DFT results

* wurtzite zinc sulfide in P63mc: DFT (PBEsol) (remark: without LO-TO splitting) highest-frequency Γ mode without LO–TO splitting 337 cm⁻¹ [observed: ZnS (F-43m): highest zone-centre phonon 278 cm⁻¹ (at 16 K, by Raman scattering)]
* Rb4GaVF12 in P-3m1, +3% [0001] uniaxial strain: DFT (PBEsol) (remark: without LO-TO splitting) highest-frequency Γ mode without LO–TO splitting 691 cm⁻¹
* HfZr2CN2 in P3m1: DFT (PBE) (remark: without LO-TO splitting) highest-frequency Γ mode without LO–TO splitting 592 cm⁻¹
* WMoS4 in P-6m2, +3% biaxial strain in the (0001) plane: PBE+D3(BJ) (remark: without LO-TO splitting) highest-frequency Γ mode without LO–TO splitting 452 cm⁻¹
* SiGe in R-3m, ε_biax = -1.5% in the (11-20) plane: MACE-MPA-0 (machine-learned potential) (remark: without LO-TO splitting) highest-frequency Γ mode without LO–TO splitting 421 cm⁻¹ [observed: Si0.5Ge0.5 (diamond-type random alloy, Fd-3m): highest zone-centre phonon 490 cm⁻¹ (film, 300 K, Raman scattering)]
* cubic perovskite strontium stannate: DFT (PBEsol) (remark: without LO-TO splitting) highest-frequency Γ mode without LO–TO splitting 691 cm⁻¹
* HfSnO4 in Cmmm, +1.6% (010) biaxial strain, out-of-plane dimension fixed: DFT (PBEsol) (remark: without LO-TO splitting) highest-frequency Γ mode without LO–TO splitting 728 cm⁻¹
* Cd2YNbO6 in Fm-3m: SevenNet-l3i5 (machine-learned potential) (remark: without LO-TO splitting) highest-frequency Γ mode without LO–TO splitting 845 cm⁻¹
* CuPt-ordered InGaAs2, -1.5% (0001) biaxial strain, out-of-plane dimension fixed: PET-OMAD-S (machine-learned potential) (remark: without LO-TO splitting) highest-frequency Γ mode without LO–TO splitting 248 cm⁻¹
* C5HfN8 in I-4: PET-OMat-S (machine-learned potential) (remark: without LO-TO splitting) highest-frequency Γ mode without LO–TO splitting 1494 cm⁻¹
* MoNbN2 in P4/mmm: DFT (PBEsol) (remark: without LO-TO splitting) highest-frequency Γ mode without LO–TO splitting 449 cm⁻¹
* LuScAl2O6 in Fm-3m: DFT (PBEsol) (remark: without LO-TO splitting) highest-frequency Γ mode without LO–TO splitting 921 cm⁻¹
* ScSbSTe2 in Pm: MACE-MPA-0 (machine-learned potential) (remark: without LO-TO splitting) highest-frequency Γ mode without LO–TO splitting 280 cm⁻¹
* NbSiC2 in P63mc: PET-OMat-S (machine-learned potential) (remark: without LO-TO splitting) highest-frequency Γ mode without LO–TO splitting 708 cm⁻¹
* Y4N3F3 in C2: PET-MAD-S 1.6 (machine-learned potential) (remark: without LO-TO splitting) highest-frequency Γ mode without LO–TO splitting 604 cm⁻¹
* cubic perovskite BaMoO3 in Pm-3m, 5 GPa: PET-MAD-S 1.6 (machine-learned potential) (remark: without LO-TO splitting) highest-frequency Γ mode without LO–TO splitting 560 cm⁻¹
* HfRuC in P-62m: PET-MAD-S 1.6 (machine-learned potential) (remark: without LO-TO splitting) highest-frequency Γ mode without LO–TO splitting 409 cm⁻¹
* diamond (carbon), -1% [001] uniaxial strain: vdW-DF-cx (remark: without LO-TO splitting) highest-frequency Γ mode without LO–TO splitting 1324 cm⁻¹ [observed: unstrained C (diamond, Fd-3m): highest zone-centre phonon 1332 cm⁻¹ (single crystal, T2g, Raman)]
* Hf2Si3C5 in P3m1: PET-OMAD-S+D3(BJ) (machine-learned potential) (remark: without LO-TO splitting) highest-frequency Γ mode without LO–TO splitting 894 cm⁻¹
* cubic tin monophosphide, -4.5% [001] uniaxial strain: DFT (PBEsol) (remark: without LO-TO splitting) highest-frequency Γ mode without LO–TO splitting 256 cm⁻¹
* InTiCN in P4/mmm: SevenNet-0 (machine-learned potential) (remark: doubtful: it relaxed to a cell whose proportions differ from the given one's by over 8%; without LO-TO splitting) highest-frequency Γ mode without LO–TO splitting 598 cm⁻¹
* Mg2CdZnO4 in P3m1: DFT-LDA (remark: without LO-TO splitting) highest-frequency Γ mode without LO–TO splitting 643 cm⁻¹
* RuCu2Co3 in P3m1: MACE-MPA-0 (machine-learned potential) (remark: without LO-TO splitting) highest-frequency Γ mode without LO–TO splitting 243 cm⁻¹
* zinc blende aluminum antimonide: DFT (PBE) (remark: without LO-TO splitting) highest-frequency Γ mode without LO–TO splitting 305 cm⁻¹ [observed: highest zone-centre phonon 319 cm⁻¹ (infrared reststrahlen reflectivity)]
* PdCoSi in P-62m: PET-OMat-S (machine-learned potential) (remark: without LO-TO splitting) highest-frequency Γ mode without LO–TO splitting 393 cm⁻¹
* TiTaN2 in P-3m1: PET-OMat-S (machine-learned potential) (remark: without LO-TO splitting) highest-frequency Γ mode without LO–TO splitting 517 cm⁻¹
* HfZrS4 in P-3m1, -0.8% uniaxial strain along [1-100]: PBE+D3(BJ) (remark: without LO-TO splitting) highest-frequency Γ mode without LO–TO splitting 348 cm⁻¹
* ScInN2 in P4/mmm, 6 GPa: DFT (PBEsol) (remark: without LO-TO splitting) highest-frequency Γ mode without LO–TO splitting 532 cm⁻¹
* elpasolite CLYC in Fm-3m, -1.6% [001] uniaxial strain: DFT (PBE) (remark: without LO-TO splitting) highest-frequency Γ mode without LO–TO splitting 268 cm⁻¹
* FeCoPdMn in Pmmm: PET-OMat-S (machine-learned potential) (remark: without LO-TO splitting) highest-frequency Γ mode without LO–TO splitting 267 cm⁻¹
* calcium hexaboride in Pm-3m, constrained to the BaB6 lattice: DFT (PBEsol) (remark: without LO-TO splitting) highest-frequency Γ mode without LO–TO splitting 1133 cm⁻¹ [observed: CaB6 (Pm-3m): highest zone-centre phonon 1279 cm⁻¹ (powder, Raman at ambient pressure)]
* AlBNAs in P3m1: SevenNet-0 (machine-learned potential) (remark: without LO-TO splitting) highest-frequency Γ mode without LO–TO splitting 786 cm⁻¹